{"compound": "cubic NbN", "method": "DFT (PBE)", "atomic volume [Å3/atom]": 11, "expt.": "volume = 10.52 Å³/atom (diffraction)"}
{"compound": "IrPd3Si4", "space_group": "P4mm", "method": "DFT (r2SCAN)", "atomic volume [Å3/atom]": 14}
{"compound": "TiTaSi4", "space_group": "P21/m", "method": "DFT (r2SCAN)", "atomic volume [Å3/atom]": 15}
{"compound": "ordered Zr0.25Hf0.75O2", "space_group": "C222", "system": "+1% biaxial strain in the (010) plane", "method": "DFT (PBEsol)", "atomic volume [Å3/atom]": 14}
{"compound": "Ga3AlO6", "space_group": "Cm", "method": "SevenNet-0 (machine-learned potential)", "atomic volume [Å3/atom]": 11}
{"compound": "ordered Mg0.75Zn0.25S", "space_group": "R-3m", "system": "at 6 GPa", "method": "PET-OMAD-S (machine-learned potential)", "atomic volume [Å3/atom]": 16}
{"compound": "B2 ScAl", "method": "DFT (PBEsol)", "atomic volume [Å3/atom]": 19}
{"compound": "ordered Si0.5Ge0.25Sn0.25", "space_group": "P3m1", "system": "-0.8% uniaxial strain along [11-20]", "method": "PET-MAD-S 1.6 (machine-learned potential)", "atomic volume [Å3/atom]": 24}
{"compound": "CaNi2P2", "space_group": "I4/mmm", "method": "DFT (PBEsol)", "atomic volume [Å3/atom]": 14}
{"compound": "Bi3V3N8", "space_group": "Pm", "system": "+1.2% uniaxial strain along [100]", "method": "SevenNet-0 (machine-learned potential)", "remark": "doubtful: it relaxed to a cell whose proportions differ from the given one's by over 8%", "atomic volume [Å3/atom]": 17}
{"compound": "sigma-Ni2P2O7", "method": "DFT (PBEsol)", "remark": "not the ground state", "atomic volume [Å3/atom]": 10, "expt.": "volume = 10.71 Å³/atom (diffraction)"}
{"compound": "Ni4N", "space_group": "Pm-3m", "system": "-1% biaxial strain in the (110) plane", "method": "DFT-LDA", "atomic volume [Å3/atom]": 10}